DFT (PBE) run on Ti₂CSn MAX phase, +6.75% shear deformation between [0001] and [11̄00] finished: theoretical energy gap = 0.00 eV
AM05 run on ZrHfAl₄C₅ [R3m, #160], +1.5% uniaxial deformation along [112̄0] finished: near-Fermi-level density of states (DOS, window half-width ≈ 0.4 eV) = 0.159 states/eV per atom
PET-OMat-S (machine-learned potential) run on ordered RuGe₀.₂₅Si₀.₇₅ [R3, #146], biaxial ε∥ = +3%, (112̄0) plane finished: strain energy per atom = 24.55 meV per atom, mean in-plane stress σ∥ (positive = tensile) = 9.273 GPa
DFT (PBEsol) run on BaSrTi2O6 [I4mm], -2% uniaxial strain along [100] finished: lattice constant c = 8.047 Å, crystallographic density Dx = 5.652 g cm⁻³, ⟨dNN⟩ = 2.066 Å, distance from barium to the closest atom in its first coordination shell = 2.728 Å, first-shell Ba bond distance (max.) = 2.854 Å, mean transverse strain ε_trans = 0.684 %
revPBE run on Zr2Nb2CrC5 [R-3m] (remark: doubtful) finished: near-Fermi-level density of states (DOS, window half-width ≈ 0.2 eV) = 0.596 states/eV per atom
PBE+D4 run on wurtzite AlN [P6₃mc, #186], biaxial ε∥ = +1.5%, (0001) plane finished: cell volume per atom = 10.6 Å³ per atom; vs expt.: unstrained AlN (P63mc): volume = 10.43 Å³/atom (diffraction)
DFT (PBEsol) run on Ga4AlSb5 [I-4] (remark: doubtful: it includes the strain energy of another functional's geometry) finished: E_form = -0.12 eV/atom
DFT (PBE) run on LuAsSe₂Te₂ [P6̄m2, #187] finished: near-Fermi-level density of states (DOS, window half-width ≈ 0.2 eV) = 0.735 states/eV per atom
HSE06@PBE run on Al₆P₅N [P31m, #157], biaxial ε∥ = -1.2%, (0001) plane finished: theoretical Eg^dir = 2.529 eV
LAK run on Ni₂Au [I4/mmm, #139], ↑↓↑↓ spin stacking of (100) planes (remark: doubtful) finished: near-Fermi-level density of states (DOS, window half-width ≈ 0.4 eV) = 0.930 states/eV per atom
vdW-DF run on PbZrO3 [Amm2], -3% biaxial strain in the (001) plane finished: electron band mass = 0.38 mₑ
GFN1-xTB (tight binding) run on ordered Si₀.₅Ge₀.₅ [Ama2, #40], +2% uniaxial deformation along [010] finished: lowest zone-center optical phonon frequency (negative if imaginary) = 60.77 cm^-1
PET-OMat-S (machine-learned potential) run on TiTa₂C₃ [I4/mmm, #139] finished: E_form = -0.77 eV/atom
GFN1-xTB (tight binding) run on Ti₄C₃ [R3m, #160], -1% uniaxial deformation along [0001] finished: strain energy per atom = 1.010 meV per atom, axial stress under uniaxial loading (tensile positive) = -2.998 GPa
PW91 run on Mg2CdZnO4 [P4mm], -0.8% uniaxial strain along [110] finished: cell volume per atom = 11.0 Å³ per atom
DFT (PBEsol) run on RuPt [R-3m] (remark: without LO-TO splitting) finished: highest Γ-point phonon frequency = 218 cm^-1